formula, symmetry, case, method, remark, result, measured
ZrBaO₂, R3m, -3% axial strain in the [0001] direction, GGA-PBE, doubtful, density of states N(E) averaged over approximately E_F ± 0.2 eV 0.314 states/eV per atom, -
Ir₃PtGe₂Si₂, Amm2, -, MACE-MPA-0 (machine-learned potential), -, B_0 185 GPa, -
CuK₂As, Cmcm, -, PET-OMAD-S (machine-learned potential), -, average volume per atom 27.0 Å^3/atom, -
Zr5S7Se3, P3m1, -, r²SCAN+D3(BJ), doubtful: the gap is so narrow that the bands may be inverted, m_e* 0.54 m₀, -
zinc-blende InSb, F-43m, +1.6% uniaxial strain along [111], LDA, -, average volume per atom 34.3 Å^3/atom, unstrained InSb (F-43m): volume = 33.85 Å³/atom (diffraction)
Mg5Zn, P2/m, -, GGA-PBE, -, E_form 0.00 eV atom⁻¹, -
Sn₂Ag₃Ni₃, Pmm2, (010) in-plane biaxial strain of +1%, GGA-PBE, -, density of states N(E) averaged over approximately E_F ± 0.2 eV 0.628 states/eV per atom, -
simple cubic Sn, -, -, GGA-PBEsol, -, mass density 7.034 g/cm³; average nearest-neighbor distance 3.038 Å; a 3.038 Å; mean bond length between the Sn site and its 6 nearest neighbours 3.038 Å, "Sn (white tin, I41/amd): density = 7.28 g/cm³ (293 K)"
GeTi2O6, C2, -, PBEsol0, -, calculated band gap 6.09 eV, -
Sb₂Sr₂CdFe₂O₈, I4/mmm, -, PBE+D3(BJ), -, mass density 6.154 g/cm³; average nearest-neighbor distance 2.110 Å; a 3.667 Å; unit-cell parameter c 30.93 Å; mean bond length between the Cd site and its 8 nearest neighbours 2.455 Å, -
NbAlPb₂O₆, P4/mmm, -, HSE06@PBE, -, calculated band gap 2.48 eV, -
Bi₂Y₂Se₃Te₃, Cm, (100) in-plane biaxial strain of -3%, r²SCAN+D3(BJ), -, a 20.74 Å; lattice parameter b 4.113 Å; unit-cell parameter c 7.117 Å; mass density 6.692 g/cm³; average nearest-neighbor distance 2.899 Å; min. Te–1NN distance 2.958 Å, -
TaLuO₄, P4̄m2, -, WC, -, calculated band gap 2.04 eV, -
ZnBaNF, P4/nmm, -, revPBE, -, m_e* 0.33 m₀, -
AuScH₂F₂, R3m, at 1.5 gigapascals, PBE+D3(BJ), -, calculated band gap 0.00 eV, -
L12 Pt₃Ti, -, (001) in-plane biaxial strain of -1.2%, MEAM (force field), without LO-TO splitting, ω_max(Γ) 311 cm⁻¹, -
Hf₂SnBaO₆, Pmm2, -, HSE06@PBE, -, calculated band gap 4.21 eV, -
PtTiSiGe, Pmc2₁, "ε_biax = +4.5% in the (001) plane, all other strains zero", r²SCAN, doubtful, distance from Pt to its farthest first-shell neighbor 2.693 Å, -
Si2CGe, P-4m2, -2% biaxial strain in the (001) plane, r²SCAN, -, density of states N(E) averaged over approximately E_F ± 0.2 eV 0.177 states/eV per atom; energy difference ΔE with respect to the unstrained lattice 7.447 meV atom⁻¹; mean in-plane stress (negative in compression) -3.810 GPa, -
PdNi3GeSi3, Pm, at 8 GPa, GGA-PBE, -, a 5.306 Å; lattice parameter b 3.335 Å; unit-cell parameter c 5.758 Å; mass density 7.163 g/cm³; average nearest-neighbor distance 2.314 Å; min. Pd–1NN distance 2.353 Å, -
B₃NP₂, Imm2, -, GFN1-xTB (tight binding), -, "longitudinal sound speed in the polycrystalline material 11.87 km/s; speed of sound (shear waves, polycrystal) 7.413 km/s; Debye temperature from elastic constants 1139 K", -
SrSO₃, P2₁/m, -, r²SCAN, -, E_form -2.37 eV atom⁻¹, SrSO3 (phase not stated): formation enthalpy = -1177 kJ/mol (298 K)
Y₂GeSiO₇, Cm, +3% axial strain in the [001] direction, LDA, -, m_e* 0.47 m₀, -
KScHf2O6, P4/mmm, -, MACE-MPA-0 (machine-learned potential), -, average volume per atom 13.5 Å^3/atom, -
TaBiCs₄Cl₁₂, R3̄m, (0001) in-plane biaxial strain of +1%, GGA-PBE, -, directionally averaged hole effective mass (harmonic mean) 3.547 m₀; energy difference ΔE with respect to the unstrained lattice 0.247 meV atom⁻¹; mean in-plane stress (negative in compression) 0.104 GPa, -
Zr2OsCo3, R-3m, -, r²SCAN, -, total magnetic moment per atom 0.64 Bohr magnetons per atom, -
CdCaBr₄, P2/m, +3% axial strain in the [001] direction, PET-OMAD-S+D3(BJ) (machine-learned potential), -, "energy difference ΔE with respect to the unstrained lattice 2.452 meV atom⁻¹; uniaxial stress (+ tensile, − compressive) 0.941 GPa", -
ordered W₀.₅Mo₀.₅S₂, R3m, +2% axial strain in the [112̄0] direction, PBE+D3(BJ), -, m_e* 0.67 m₀, -
CuPt-ordered GaP₀.₅As₀.₅, -, -, MACE-MPA-0 (machine-learned potential), -, average volume per atom 22.2 Å^3/atom, -
NbTaO₅, Pmn2₁, (010) in-plane biaxial strain of +0.75%, GGA-PBEsol, -, a 3.863 Å; lattice parameter b 3.886 Å; unit-cell parameter c 13.05 Å; mass density 5.999 g/cm³; average nearest-neighbor distance 1.896 Å; min. Nb–1NN distance 1.811 Å, -
VS2, -, "sheet, on the lattice of TaS2", GGA-PBEsol, -, average nearest-neighbor distance 2.374 Å; thickness t measured between outermost atomic centres 2.785 Å; mean bond length between the V site and its 6 nearest neighbours 2.374 Å, -
Sn₃In, Fm3̄m, -, GGA-PBEsol, -, density of states N(E) averaged over approximately E_F ± 0.2 eV 0.582 states/eV per atom, -